Simulation summary

Task: estimate the r2SCAN meta-GGA result for LaRuCoAs2 [I-4m2] (on the lattice of SrRuCoAs2).
Answer: electron-phonon resistivity at 300 K 39.6 uOhm cm

Q: What does OFR2 give for Hf2PdN [R3m]?
A: The formation energy is -1.22 eV per atom.

Q: What does DFT (PBEsol) give for ordered HgS0.6Te0.4 [R3m]?
A: The stiffness matrix element C44 is 11.94 GPa, the Poisson's ratio (Voigt–Reuss–Hill average) is 0.370, the isotropic aggregate V_P is 2.965 km s⁻¹, the aggregate shear-wave velocity V_S is 1.345 km s⁻¹ and the Debye temperature from elastic wave velocities is 147.3 K.

Q: What does Stillinger-Weber (force field) give for wurtzite CdSe [P63mc] (-1% biaxial strain in the (10-10) plane) (remark: without LO-TO splitting)?
A: The top zone-centre optical mode is 263 cm-1.

Task: estimate the DFT (PBEsol) result for NaLa2TaS4O2 [P1].
Answer: ε_s 27.4

Task: estimate the SevenNet-l3i5+D3(BJ) (machine-learned potential) result for KNa2As [Fm-3m].
Answer: average volume per atom 24.0 Å3/atom

Q: What does MACE-MPA-0 (machine-learned potential) give for BeAg2SnTeSe3 [P1]?
A: The aggregate shear-wave velocity V_S is 1.648 km s⁻¹ and the Debye temperature from elastic wave velocities is 185.3 K.

Q: What does SCAN+rVV10 give for La3GaO [P4/mmm]?
A: The formation energy is -1.50 eV per atom.

Task: estimate the HSE06 hybrid DFT result for ordered NbW0.5Mo0.5 [Fm-3m].
Answer: lowest ω_opt(Γ) (< 0 if imaginary) 184.7 cm-1

As measured, Si (diamond cubic, Fd-3m) has a highest zone-centre phonon of 520 cm⁻¹ (single crystal, micro-Raman).
Task: estimate the DFT (PBEsol) result for Si [Ia-3] (remark: without LO-TO splitting).
Answer: top zone-centre optical mode 458 cm-1

Q: What does TM give for CaSiAs2 [I-42d]?
A: The average volume per atom is 23.2 Å3/atom.

Q: What does r2SCAN+D4 give for BaCa2I4Br2 [C2]?
A: The direction-averaged optical dielectric constant is 3.232 and the isotropically averaged refractive index n(λ → ∞) is 1.798.

Q: What does DFT (PBEsol) give for MgCo2P2 [I4/mmm]?
A: The stiffness matrix element C33 is 316.6 GPa, the stiffness matrix element C44 is 66.79 GPa, the Poisson's ratio (Voigt–Reuss–Hill average) is 0.303, the isotropic aggregate V_P is 7.026 km s⁻¹, the aggregate shear-wave velocity V_S is 3.735 km s⁻¹ and the Debye temperature from elastic wave velocities is 535.9 K.

Task: estimate the rMS-RPBEl result for Be5Zr [P6/mmm].
Answer: formation energy -0.24 eV per atom

Q: What does HSE06+D3(BJ) give for Al2IClBr4 [P1]?
A: The theoretical energy gap is 4.14 eV.

Task: estimate the optB86b-vdW result for ZrSnSSe3 [Cm].
Answer: theoretical minimum direct band gap 0.954 eV

Q: What does DFT (PBEsol) give for ordered GaP0.4As0.4Sb0.2 [R3m]?
A: The formation energy is -0.27 eV per atom.

Measurements on Y2O3 (C) find a formation enthalpy of -1905.3 kJ/mol, or -3.9494 eV/atom (298 K).
Q: What does DFT-LDA give for Y2O3 [P63/mmc]?
A: The formation energy is -3.81 eV per atom.

Q: What does DFT (PBEsol) give for BaSr2Tl4O9 [R32] (remark: doubtful: the cell is unstable against strain in DFT)?
A: The stiffness matrix element C11 is 150.3 GPa, the stiffness matrix element C12 is 92.98 GPa, the stiffness matrix element C13 is 65.38 GPa, the stiffness matrix element C33 is 178.6 GPa and the stiffness matrix element C44 is -30.70 GPa.

Q: What does HSE06 hybrid DFT give for Cu2ZnZrSe4 [I-42m]?
A: The theoretical energy gap is 1.80 eV.

Task: estimate the r2SCAN meta-GGA result for KTlSr2Br6 [R3].
Answer: lowest ω_opt(Γ) (< 0 if imaginary) 36.60 cm-1

Q: What does DFT-LDA give for Al6P5As [C222] (at 3 GPa)?
A: The theoretical energy gap is 1.32 eV.

Task: estimate the r2SCAN meta-GGA result for TaCuSi2 [P4/nmm] (on the lattice of HfCuSi2).
Answer: ⟨d_NN⟩ 2.554 Å and average distance from the Ta site to its 12 nearest neighbors 2.842 Å

Q: What does HSE06+D3(BJ) give for AlAsSe3 [C2/m]?
A: The formation energy is -0.46 eV per atom.